Computed values

Task: estimate the GGA-PBE result for Fe₂CoPt₃Ni₂ in Pmm2 (applied [001]–[010] shear of +2.25%).
Answer: calculated Eg 0.00 eV

Q: What does GGA-PBE give for β-Si₃N₄?
A: The calculated Eg is 4.31 eV.
Measurements on Si3N4 (amorphous) find a band gap of 5.0 eV (approximate value).

Task: estimate the GGA-PBEsol result for SnSi₂O₆ in C2.
Answer: calculated Eg 3.32 eV

Task: estimate the PBE0+D3(BJ) result for TaVO5 in Pmn21 (+1.6% biaxial strain in the (010) plane).
Answer: calculated Eg 3.84 eV

Task: estimate the HSEsol result for ordered W₀.₂₅Mo₀.₇₅S₀.₇₅Se₁.₂₅ in P3m1.
Answer: calculated Eg 0.70 eV

Task: estimate the GGA-PBE result for HfP in P63/mmc.
Answer: calculated Eg 0.00 eV

Q: What does LDA (VWN) give for a sheet of GeBi2Te4?
A: The calculated Eg is 0.92 eV.

Task: estimate the GGA-PBEsol result for C15 ZrZn₂ in Fd-3m.
Answer: calculated Eg 0.00 eV
In the lab, it shows a band gap of 0 eV (a metal, no gap).